First-principles data

| Compound | Space group | Method | Average volume per atom [Å³ per atom] | experiment |
|---|---|---|---|---|
| Au-Pd-In compound AuPd₂In₂ | I4mm | r²SCAN | 18.5 | - |
| Hg2Zn4SeTe5 | P3m1 | HSE12s | 30.0 | - |
| WSn3S2Se6 | P2/m | r2SCAN+rVV10 | 24.6 | - |
| GeO | Pnma | rev-vdW-DF2 | 16.1 | - |
| strontium calcium lead selenide (SrCaPb₂Se₄) | Imma | r²SCAN | 29.3 | - |
| Pb₂CdSTe₂ | I4/mmm | SevenNet-0 (machine-learned potential) | 32.1 | - |
| yttrium bismuth sulfide (Y₆Bi₅S) | C2/m | GGA-PBEsol | 28.6 | - |
| SiP | R3̄m | r2SCAN+rVV10 | 20.4 | SiP (Cmc21): volume = 20.64 Å³/atom (293 K, diffraction) |